Simulation summary

Formula & Space group & Functional & Remark & Result & measured \\
\hline
δ′-LiAl$_3$ & - & rev-vdW-DF2 & - & mean atomic volume 16 Å³ per atom & - \\
hcp Tb & P63/mmc & GGA-PBEsol & - & incompressibility 42 GPa & bulk modulus = 38.7 GPa (α, 298 K) \\
Gd$_4$GaSbS$_9$ & Aea2 & vdW-DF3-opt2 & - & a-axis length 13.546 angstrom; b lattice parameter 13.846 angstrom; c-axis lattice parameter 14.064 angstrom & a = 13.573, b = 13.896, c = 14.098 Å (293 K, diffraction, on the paper's own axes) \\
rutile chromium dioxide & P4$_2$/mnm & LAK & - & mean atomic volume 10 Å³ per atom & volume = 9.50 Å³/atom (diffraction) \\
HoRh$_2$ & Fd$\bar{3}$m & BEEF-vdW, with its ensemble's spread & - & E$_f$ -0.8 eV per atom & - \\
zinc-blende GaSb & F-43m & HSEsol & - & highest phonon frequency as q → 0 including the nonanalytic term 241 cm-1; ω$_{LO}$(q → 0) 241 cm-1 & zone-centre LO phonon = 240.3 cm⁻¹ \\
α-uranium disilicide & - & r2SCAN0 & - & mean atomic volume 19 Å³ per atom & volume = 18.14 Å³/atom (diffraction) \\
BaAg2SnS4 & I222 & r2SCAN+D4 & - & E$_f$ -0.9 eV per atom & - \\
Heusler Mn$_2$VAl & - & PET-OMat (a learned potential that was trained on PBE), at its own relaxed structure and not DFT's & - & E$_f$ -0.3 eV per atom & - \\
BiTeI & P3m1 & HSE06+D3 & the highest of several in any direction & ω$_{LO}$(q → 0) 164 cm-1 & - \\
NaCl-type ytterbium monoselenide & - & PBE0 & - & incompressibility 50 GPa & bulk modulus = 61 GPa \\
PbCu$_2$O$_2$ & C2/c & SCAN & - & a-axis length 8.106 angstrom; b lattice parameter 8.287 angstrom; c-axis lattice parameter 6.027 angstrom; angle between the a and c axes 132.65 deg & a = 8.223, b = 8.289, c = 6.015 Å (diffraction, on the paper's own axes) \\
NaCl-type barium oxide & - & optB86b-vdW & - & mean atomic volume 21 Å³ per atom & - \\
CdO & Fm-3m & revPBE & - & ν$_{TO}$(Γ) 213 cm-1 & zone-centre TO phonon = 32.5 meV, or 262 cm⁻¹ \\
CASN & Cc & GGA-PBEsol & - & b lattice parameter 5.652 angstrom; c-axis lattice parameter 5.033 angstrom; angle between the a and c axes 90.14 deg & - \\
CaZn2P2 & P-3m1 & SCAN & - & E$_f$ -0.8 eV per atom & - \\